Within HSE06 hybrid DFT, hexagonal MgCoMn₃O₈ (#186) (remark: not the ground state) is found to have a volume of 10.1 Å³/atom.
Within DFT (PBEsol), tetragonal PdRh₂ (#139) is found to have an elastic constant C13 of 201.1 GPa, an elastic constant C33 of 358.7 GPa, an elastic constant C44 of 148.8 GPa, a Drude plasma energy (mean over directions) of 7.353 eV, a Drude plasma energy (in the basal plane) of 7.487 eV and a Drude plasma energy (along c) of 7.078 eV.
trigonal HfFeS₂ (#162) was studied in PET-OMat-S (machine-learned potential) (remark: not the ground state), where its volume equals 16.3 Å³/atom.
Within PET-OMat-S (machine-learned potential), trigonal BaNaMg₂In₂ (#164) is found to have a lowest optical phonon at the zone centre (negative if imaginary) of 54.10 cm⁻¹.
Within r2SCAN meta-GGA, monoclinic LiAlS₂O₈ (#12) is found to have a calculated smallest direct gap of 6.956 eV.
D019 Mn₃Ge (uniaxially strained by -2.25% along [0001]) was studied in LDA (VWN), where its density of states within about 0.2 eV of the Fermi level equals 1.502 states/eV per atom, its spin polarisation near the Fermi level equals -19.80 % and its largest spin moment on one atom equals 2.050 μB. Experiment gives unstrained Mn3Ge (D0_19, P63/mmc) an ordered moment of 2.4 μB (for Mn, 77 K, composition Mn3.4Ge).
orthorhombic InGaTe₃ (#36) (+4.5% uniaxial deformation along [100], cell otherwise fixed) was studied in PET-MAD-S 1.6+D3(BJ) (machine-learned potential), where its energy relative to the unstrained cell equals 12.54 meV/atom and its uniaxial stress, positive in tension equals 2.628 GPa.
Within BLYP, trigonal LaSnSbO₆ (#149) (remark: doubtful: it includes the strain energy of another functional's geometry) is found to have an energy of formation of -2.06 eV/atom.
Within DFT (PBEsol), triclinic CaAl₂SeTe₃ (#1) (remark: doubtful: the cells may differ in a second way, such as a distortion that only some of them made, so their differences needn't come from the stated change) is found to have a lowest optical phonon at the zone centre (negative if imaginary) of 53.96 cm⁻¹.
Within HSE06 hybrid DFT, TaMoIr2 (Cmmm) is found to have a density of states within about 0.2 eV of the Fermi level of 0.579 states/eV per atom and a mean Fermi velocity of 6.364 10⁵ m/s.
Within r2SCAN meta-GGA, cubic ZrPt₃ is found to have a volume of 16.3 Å³/atom. Experimentally, it has a volume of 15.88 Å³/atom (diffraction).
tetragonal CsSn₂F₅ (#139) was studied in PET-MAD-S 1.6 (machine-learned potential), where its lowest optical phonon at the zone centre (negative if imaginary) equals -149.0 cm⁻¹.
Within vdW-DF3-opt2, rhombohedral Al₅PAs₃Sb (#160) is found to have a volume of 23.9 Å³/atom.
Within DFT (PBEsol), monoclinic SrS₂ (#15) (remark: without LO-TO splitting) is found to have a top optical phonon of 426 cm-1. Experimentally, SrS2 (C2/c) has a highest zone-centre phonon of 474 cm⁻¹ (nanostructure, Raman).
Within HISS, Cd6HfO8 (Fm-3m) is found to have an elastic constant C44 of 58.21 GPa, a Poisson's ratio (Hill average) of 0.332, a longitudinal speed of sound in a polycrystal of 5.082 km/s, a transverse speed of sound in a polycrystal of 2.548 km/s and an elastic Debye temperature of 356.5 K.
Within OFR2, orthorhombic TaGa (#65) is found to have a volume of 16.1 Å³/atom.
Within HSE06 hybrid DFT, orthorhombic SrCaCdAsSb (#36) is found to have a lattice constant a of 4.521 Å, a lattice constant b of 17.20 Å, a lattice constant c of 7.631 Å, a density of 4.888 g/cm³, a mean distance to the nearest neighbour of 2.886 Å and a mean distance from Sb to its 8 nearest neighbours of 3.208 Å.
Within HSE06 hybrid DFT, Cs2PtF6 (Fm-3m) is found to have a calculated band gap of 5.04 eV.
rhombohedral ordered Ba₀.₅Ca₀.₅Te (#160) was studied in r2SCAN meta-GGA, where its volume equals 38.0 Å³/atom.
Within PET-OMat-S (machine-learned potential), monoclinic NbAg₃Au (#8) is found to have a volume of 17.8 Å³/atom.
Within DFT-LDA, rhombohedral ordered Ge₀.₂Sn₀.₈S (#166) (remark: doubtful: it includes the strain energy of another functional's geometry) is found to have an energy of formation of -0.48 eV/atom.
ScSnTe (P4/nmm) was studied in SevenNet-0 (machine-learned potential) (remark: without LO-TO splitting), where its top optical phonon equals 191 cm-1.
tetragonal BiSeO (#139) was studied in DFT (PBEsol), where its shear modulus (Hill average) equals 19.99 GPa, its Young's modulus (Hill average) equals 55.22 GPa, its elastic constant C11 equals 131.8 GPa, its elastic constant C12 equals 78.77 GPa and its elastic constant C13 equals 43.17 GPa.
Within PET-OMat-S (machine-learned potential), orthorhombic Al₃PSb₂ (#44) ((001)-plane biaxial strain: +4.5%) is found to have a mean lattice thermal conductivity at 300 K of 22.63 W/(m K) and a mean lattice thermal conductivity at 300 K with a single isotope of each element of 23.02 W/(m K).